hybrid DFT (HSE06) gives SrCu2TiO4 [P-1] a volume per atom of 14.1 Å^3/atom. DFT (r2SCAN) predicts that ScHf4N4 [I4/m] has a crystal elongation from the Wulff construction of 1, a flatness of the Wulff polyhedron of 1.01, a Wulff area fraction of the main facet family of 59 %, a Wulff-averaged surface energy of 1.70 J m-2, an E_f of a 5 nm nanoparticle of -1.556 eV/atom and an equilibrium morphology sphericity of 0.83. DFT (r2SCAN) predicts that Al2O5Ti [P-1] has a bulk modulus K of 228 GPa. DFT (r2SCAN) gives BeHfPt5 [P4/mmm] a bulk modulus K of 231 GPa. DFT (r2SCAN) gives As2Pd3 [Ibam] a mass density of 9.33 g/cm^3, a decomposition energy ΔE_d (compound minus competing phases) of 17 meV/atom, an energy of cohesion of 3.96 eV/atom and a DOS at the Fermi level of 0.38 per eV per atom. PBEsol ΔSCF, scaled to measurement predicts that Ba3Be4C2CaN8 [P4/nbm] (site: Ba1) has an estimated lowest 4f→5d absorption energy of Ce³⁺ of 2.64 eV. hybrid DFT (HSE06) predicts that GaTe3Zr [R-3] has a calculated E_g of 0.70 eV. r2SCANh gives InMg11S8Se4 [P1] a calculated energy gap including spin-orbit interaction of 1.63 eV and a decomposition energy ΔE_d (compound minus competing phases) of 74 meV/atom.